Compound; Symmetry; System; Functional; Remark; Result; measured
C15 CaAl2; Fd-3m; -; DFT (PBEsol); -; "DOS near EF (about ±0.2 eV) 0.455 states/eV per atom; melting temperature Tm 1435 K"; melting point = 1353 K
NaAu; Fd-3m; on the lattice of NaIn; DFT (PBE); -; DOS near EF (about ±0.2 eV) 0.358 states/eV per atom; -
Cr3Ge2; P-6m2, No. 187; -; r2SCAN meta-GGA; -; "DOS near EF (about ±0.2 eV) 0.621 states/eV per atom; isotropic shear modulus μ (Hill approximation) 74.68 GPa; Young's modulus (Voigt–Reuss–Hill average) 198.3 GPa; stiffness matrix element C11 306.3 GPa; stiffness matrix element C12 176.8 GPa; stiffness matrix element C13 99.63 GPa"; -
NaCl-type yttrium monoantimonide; -; -; DFT (PBE); -; "DOS near EF (about ±0.2 eV) 0.144 states/eV per atom; isotropic shear modulus μ (Hill approximation) 35.14 GPa; Young's modulus (Voigt–Reuss–Hill average) 88.21 GPa; stiffness matrix element C11 144.6 GPa; stiffness matrix element C12 17.71 GPa; stiffness matrix element C44 23.14 GPa"; -
FePd3; Pmmn, No. 59; -; vdW-DF; -; "DOS near EF (about ±0.2 eV) 0.613 states/eV per atom; spin polarization ratio near the Fermi energy -53.71 %; maximum local spin moment 3.318 Bohr magnetons"; FePd3 (ordered AuCu3 type, Pm-3m): ordered moment = 2.73 μB (for Fe)
TiTaSi2; Pmmm, No. 47; -; DFT-LDA; -; "DOS near EF (about ±0.2 eV) 0.555 states/eV per atom; average band velocity magnitude at EF 4.943 10⁵ m/s"; -
Sn2Ge5Si; R3m, No. 160; -; r²SCAN+rVV10; -; DOS near EF (about ±0.2 eV) 0.028 states/eV per atom; -
Hf2CN; R-3m; -0.5% biaxial strain in the (0001) plane; LAK; -; "DOS near EF (about ±0.2 eV) 0.201 states/eV per atom; average band velocity magnitude at EF 9.776 10⁵ m/s"; -
BiZr6Sb; P-6m2, No. 187; -; DFT-LDA; doubtful: the average over energy may be far from the value at the Fermi level itself, and can even change the other way; DOS near EF (about ±0.2 eV) 1.211 states/eV per atom; -
NiCoMo2Si2; R-3m, No. 166; (0001) in-plane biaxial strain of +1%; DFT (PBEsol); -; "DOS near EF (about ±0.2 eV) 0.631 states/eV per atom; ΔE vs. the undeformed cell 2.061 meV per atom; mean in-plane normal stress in the tension-positive convention 2.767 GPa"; -
Nb2Si3C3Sn2; P3m1, No. 156; lattice parameters set to Ge2Si3C3Sn2 values; rev-vdW-DF2; -; DOS near EF (about ±0.2 eV) 0.803 states/eV per atom; -
AlPt; R-3m, No. 166; -; r2SCAN meta-GGA; -; "DOS near EF (about ±0.2 eV) 0.245 states/eV per atom; average band velocity magnitude at EF 10.46 10⁵ m/s"; -
antiperovskite NiFe3N; -; lattice parameters set to Fe3PdN values; DFT (PBEsol); -; "DOS near EF (about ±0.2 eV) 1.006 states/eV per atom; spin polarization ratio near the Fermi energy -64.17 %; isotropic shear modulus μ (Hill approximation) 77.79 GPa; Young's modulus (Voigt–Reuss–Hill average) 200.9 GPa; stiffness matrix element C11 302.8 GPa; stiffness matrix element C12 89.31 GPa"; -
WZrHf2N4; Cmmm, No. 65; -; DFT (PBEsol); -; DOS near EF (about ±0.2 eV) 0.335 states/eV per atom; -
AlMn6BSb; P-6, No. 174; without spin polarization; WC; -; DOS near EF (about ±0.2 eV) 2.081 states/eV per atom; -
TiSnSe3Te; -; two-dimensional crystal; DFT (PBEsol); -; DOS near EF (about ±0.2 eV) 0.290 states/eV per atom; -
AlGa4As2Sb3; R3m, No. 160; -; r2SCAN meta-GGA; doubtful; DOS near EF (about ±0.2 eV) 0.019 states/eV per atom; -
Li2F3; R-3c, No. 167; -; DFT (PBEsol); -; DOS near EF (about ±0.2 eV) 1.258 states/eV per atom; -
NiPtCoRu; Pmmm, No. 47; -; MS2; -; "DOS near EF (about ±0.2 eV) 1.016 states/eV per atom; average band velocity magnitude at EF 3.233 10⁵ m/s; spin polarization ratio near the Fermi energy -0.31 %; maximum local spin moment 2.075 Bohr magnetons"; -
In3SbTe6; R3m; on the lattice of Bi3SbTe6; PBE+D3(BJ); doubtful; DOS near EF (about ±0.2 eV) 0.263 states/eV per atom; -
PtCoOSe; R3m; -; optB88-vdW; doubtful; DOS near EF (about ±0.2 eV) 0.436 states/eV per atom; -
MgRuO3; R-3; on the lattice of MgFeO3; DFT (PBEsol); -; "DOS near EF (about ±0.2 eV) 0.764 states/eV per atom; spin polarization ratio near the Fermi energy 9.11 %; maximum local spin moment 0.230 Bohr magnetons"; -
rutile vanadium(IV) oxide; -; -; DFT (PBEsol); -; "DOS near EF (about ±0.2 eV) 0.505 states/eV per atom; spin polarization ratio near the Fermi energy 83.03 %; maximum local spin moment 0.801 Bohr magnetons"; -
W2Mo3; C2/m; -1% uniaxial strain along [001]; optB86b-vdW; -; DOS near EF (about ±0.2 eV) 0.580 states/eV per atom; -